Rb3CuMnO4 in Cmcm | r2SCAN | maximum site-projected spin moment 3.610 Bohr magnetons
RbLaVO4 in P4/nmm | r2SCAN | maximum site-projected spin moment 0.950 Bohr magnetons
T′-La438, +2% (001) biaxial strain | revPBE | maximum site-projected spin moment 0.650 Bohr magnetons
BaNiAs in P2_13 | PBE | maximum site-projected spin moment 0.000 Bohr magnetons
Sr2GeReO6 in P-3m1 | r2SCAN+rVV10 (remark: not the ground state) | maximum site-projected spin moment 1.437 Bohr magnetons
Li6CoCl8 in Fm-3m | r2SCAN | maximum site-projected spin moment 2.590 Bohr magnetons
AgVOSe in Pmm2 | HSEsol | maximum site-projected spin moment 1.890 Bohr magnetons
spinel magnesium chromite | AM05 (remark: not the ground state) | maximum site-projected spin moment 2.909 Bohr magnetons; vs experiment: ordered moment 2.2 μB (spinel, for Cr)
CdMnTe2 in R3m, under 1.5 GPa | PBEsol | maximum site-projected spin moment 4.234 Bohr magnetons | enthalpy difference with respect to the P3m1 structure -3.09 meV per atom
MnSe2O6 in P2_1/c, +3% strain along the [001] axis, no transverse cell relaxation | r2SCANh | maximum site-projected spin moment 2.916 Bohr magnetons
NaCrSe2 in C2/m, at 3 GPa | HSE06 (remark: not the ground state) | maximum site-projected spin moment 3.139 Bohr magnetons; vs experiment: NaCrSe2 (R-3m) at ambient pressure: ordered moment 2.3 μB (for Cr, neutron diffraction)
Gd3MnPb3Bi2 in P6_3/mcm | PBE+U | maximum site-projected spin moment 6.940 Bohr magnetons